## Li4UO5 (I4/m, tetragonal)
r²SCAN results
lattice constant a: 6.689 Å
lattice constant c: 4.440 Å
density: 5.780 g/cm³
mean distance to the nearest neighbour: 2.034 Å
measured: a = 6.736, c = 4.457 Å (298 K, powder neutron diffraction)

## PtAl2 (I4/mmm, tetragonal)
SCAN results
energy of formation: -0.93 eV/atom
measured: PtAl2 (Fm-3m): formation enthalpy = -252 kJ/mol (quoted from the de Boer and Pretorius compilations)

## CdTlN3O6 (R3, rhombohedral)
SCAN results
mean electron mass: 2.27 m_e

## Cd3PbSeTe3 (P3m1, trigonal)
GGA-PBEsol results
energy of formation: -0.33 eV/atom

## Cs6TaNbPo8 (P-43m)
HLE17 results
mean electron mass: 1.28 m_e

## Fe2CoGe (F-43m, cubic)
GGA-PBEsol results
remark: without LO-TO splitting
top optical phonon: 265 cm-1

## Ti2TaCo (Ama2, orthorhombic)
SevenNet-0 (machine-learned potential) results
lowest optical phonon at the zone centre (negative if imaginary): 74.68 cm⁻¹

## LuScCu2O2Se2 (P4mm, tetragonal), at 20 GPa
r²SCAN results
volume: 13.2 Å³/atom

## Au6Al (R-3, rhombohedral), at 15 GPa
r²SCAN results
volume: 15.9 Å³/atom

## In3AuAl2Sb6 (Pmm2), on the lattice of In3GaAl2Sb6
r²SCAN results
mean distance to the nearest neighbour: 2.715 Å
mean distance from the Au site to its 4 nearest neighbours: 2.676 Å

## Pt3AuSn8 (R-3, rhombohedral), at 3 GPa
r²SCAN results
lattice constant a: 9.241 Å
lattice constant c: 11.30 Å
density: 10.33 g/cm³
mean distance to the nearest neighbour: 2.672 Å
shortest distance from Pt to its first shell of neighbours: 2.654 Å
longest distance from Pt to its first shell of neighbours: 2.698 Å

## Hg3Zn2Se5 (Cm, monoclinic)
r²SCAN results
volume: 26.6 Å³/atom

## Ca2CoPO6 (Fm-3m, cubic)
MS-B86bl results
energy of formation: -2.02 eV/atom

## V4CdO10 (Amm2, orthorhombic), -0.75% uniaxial strain along [001]
SevenNet-0 (machine-learned potential) results
energy relative to the unstrained cell: 0.110 meV/atom
uniaxial stress, positive in tension: -0.304 GPa

## Ta8V (I4/mmm, tetragonal)
SevenNet-l3i5 (machine-learned potential) results
shear modulus (Hill average): 21.70 GPa
Young's modulus (Hill average): 62.74 GPa
elastic constant C11: 234.0 GPa
elastic constant C12: 166.1 GPa
elastic constant C13: 171.3 GPa
elastic constant C33: 235.0 GPa

## MgZrIrIn (F-43m, cubic)
r²SCAN+rVV10 results
volume: 17.8 Å³/atom

## Sr2Mn4Si3Ge (Amm2, orthorhombic), at 4 GPa
GGA-PBEsol results
longest distance from Si to its first shell of neighbours: 2.338 Å
change in volume: -4.356 %

## Nb2CuAl3 (R-3m, rhombohedral)
MACE-MPA-0 (machine-learned potential) results
lowest optical phonon at the zone centre (negative if imaginary): 100.2 cm⁻¹

## Mg2Y3Sn (P-3m1, trigonal)
HSE12s results
calculated band gap: 0.00 eV

## Pb3SnS3Te (Amm2)
HSE results
calculated band gap: 0.31 eV

## Ba2ZrTaO6 (Fm-3m, cubic)
r²SCAN results
density of states within about 0.2 eV of the Fermi level: 0.203 states/eV per atom
shear modulus (Hill average): 95.46 GPa
Young's modulus (Hill average): 242.8 GPa
elastic constant C11: 343.1 GPa
elastic constant C12: 94.03 GPa
elastic constant C44: 79.82 GPa

## W3TaS2Se4Te2 (P3m1, trigonal)
rev-vdW-DF2 results
density of states within about 0.4 eV of the Fermi level: 0.292 states/eV per atom

## Zr8Cu2GaPd (P422, tetragonal)
r²SCAN results
energy of formation: -0.30 eV/atom

## Ni2Mo3O8 (P63mc, hexagonal), -1% uniaxial strain along [0001]
r²SCAN results
remark: doubtful: a label or description may not fit the structure that was computed
lattice constant a: 5.768 Å
lattice constant c: 10.02 Å
density: 6.135 g/cm³
mean distance to the nearest neighbour: 1.953 Å
shortest distance from Mo to its first shell of neighbours: 1.998 Å
longest distance from Mo to its first shell of neighbours: 2.070 Å
measured: unstrained Ni2Mo3O8 (P63mc): a = 5.757, c = 9.88 Å (300 K, powder diffraction)

## Sc3SiN2 (P63/mmc, hexagonal), at 6 GPa
r²SCAN results
lattice constant a: 3.173 Å
lattice constant c: 18.42 Å
density: 3.948 g/cm³
mean distance to the nearest neighbour: 2.294 Å
mean distance from the Si site to its 12 nearest neighbours: 2.983 Å

## HgB2GeO6 (R-3), -1.5% biaxial strain in the (11-20) plane
HSE results
calculated smallest direct gap: 4.140 eV

## Lu3Ru2Zn4 (C2/m, monoclinic)
optB88-vdW results
volume: 18.6 Å³/atom

## Rb2K2Cd2SnSi (Amm2, orthorhombic)
GGA-PBEsol results
volume: 36.2 Å³/atom

## C16H11N3 (P-1, triclinic), at 3 GPa
HSE06+D3 results
longest distance from H to its first shell of neighbours: 1.082 Å
change in volume: -14.73 %

## MnAlO3 (R-3, rhombohedral)
r²SCAN results
remark: not the ground state
net moment: 0.80 μB/atom

## KLaCl4 (P4/mmm, tetragonal)
BEEF-vdW results
volume: 30.4 Å³/atom

## CuC2N3 (Cmcm, orthorhombic)
r²SCAN+D3(BJ) results
mean electron mass: 0.37 m_e